Task: estimate the r2SCAN+D3(BJ) result for SnSTe (space group No. 166).
Answer: mean atomic volume 27.4 A^3/atom

Task: estimate the HSE06 result for CoPt4Zn (space group P4/mmm).
Answer: mean atomic volume 14.5 A^3/atom

Task: estimate the PET-OMat-S (machine-learned potential) result for LiYSn2 (space group No. 139).
Answer: mean atomic volume 24.0 A^3/atom

Task: estimate the MEAM (force field) result for Co3Ni (space group No. 221).
Answer: mean atomic volume 11.0 A^3/atom

Q: What does LDA give for W2TaB2 (space group No. 127)?
A: The mean atomic volume is 11.6 A^3/atom.

Q: What does PBEsol give for Ta4Pt3 (space group P6/mmm)?
A: The mean atomic volume is 16.5 A^3/atom.

Task: estimate the PBEsol result for Pb2Zn4S5Se (space group R3m).
Answer: mean atomic volume 23.8 A^3/atom

Q: What does OFR2 give for CoGaGe (space group No. 216)?
A: The mean atomic volume is 14.4 A^3/atom.

Q: What does HSE06 give for ZnIn3PTeSe3 (space group No. 1)?
A: The mean atomic volume is 28.7 A^3/atom.

Task: estimate the PBEsol result for ordered In0.5Ga0.5As (space group No. 122).
Answer: mean atomic volume 25.3 A^3/atom

Task: estimate the LDA result for CdZn2SeS2 (space group Cc).
Answer: mean atomic volume 21.5 A^3/atom

Q: What does PET-OMAD-S (machine-learned potential) give for BiInSb2Se6 (space group No. 44)?
A: The mean atomic volume is 25.5 A^3/atom.

Task: estimate the HISS result for Zr2PdAl3 (space group R-3m).
Answer: mean atomic volume 17.2 A^3/atom

Task: estimate the r2SCANh result for Ba3As2P4N8O6 (space group No. 2) (-1.2% uniaxial strain along [001]).
Answer: mean atomic volume 13.6 A^3/atom

Q: What does r2SCAN give for ordered W0.5Mo2.5Nb (space group No. 139)?
A: The mean atomic volume is 16.2 A^3/atom.

Task: estimate the BEEF-vdW result for Sc4Ir2Cu (space group No. 166).
Answer: mean atomic volume 19.1 A^3/atom

Task: estimate the WC result for ordered Mg0.5Cd0.5Se0.5Te0.5 (space group No. 160) (at 3 GPa).
Answer: mean atomic volume 28.3 A^3/atom

Task: estimate the Stillinger-Weber (force field) result for ZnHg2SeTe2 (space group No. 156).
Answer: mean atomic volume 30.0 A^3/atom

Task: estimate the GFN1-xTB (tight binding) result for In6NP5 (space group No. 156).
Answer: mean atomic volume 25.1 A^3/atom

Task: estimate the r2SCAN result for NiAuSn (space group No. 139) (+1.5% uniaxial strain along [100]).
Answer: mean atomic volume 17.4 A^3/atom

Task: estimate the r2SCAN result for rutile ruthenium dioxide (-1.5% biaxial strain in the (110) plane).
Answer: mean atomic volume 10.2 A^3/atom
In experiments on unstrained RuO2 (P42/mnm), the volume is 10.45 Å³/atom (diffraction).

Q: What does r2SCAN give for VAu4 (space group I4/mmm) (-3% biaxial strain in the (001) plane)?
A: The mean atomic volume is 16.4 A^3/atom.

Q: What does MS-PBEl give for Ga2PN (space group No. 156)?
A: The mean atomic volume is 15.8 A^3/atom.

Q: What does PBEsol give for ordered Hf0.5Ti0.5Ga (space group No. 123)?
A: The mean atomic volume is 16.4 A^3/atom.

Q: What does HSE06 give for ordered Sr0.25Ca0.75Se2 (space group No. 3)?
A: The mean atomic volume is 26.9 A^3/atom.

Task: estimate the PBEsol result for Mn6N (space group No. 162) (+0.8% biaxial strain in the (0001) plane).
Answer: mean atomic volume 9.8 A^3/atom

Task: estimate the r2SCAN result for Hf2TaIrO8 (space group No. 35).
Answer: mean atomic volume 11.9 A^3/atom

Q: What does HSE06+D3(BJ) give for CGa4Cl6O (space group No. 160)?
A: The mean atomic volume is 25.2 A^3/atom.

Task: estimate the r2SCAN+D3(BJ)-ATM result for TaPt3Zn2 (space group No. 123).
Answer: mean atomic volume 14.7 A^3/atom

Task: estimate the MS-B86bl result for Hf2NbGa (space group P4/mmm).
Answer: mean atomic volume 18.9 A^3/atom

Task: estimate the LDA+SOC result for Fr2SbIBr4 (space group No. 107).
Answer: mean atomic volume 39.3 A^3/atom

Q: What does r2SCAN give for CdSbP (space group No. 1)?
A: The mean atomic volume is 26.8 A^3/atom.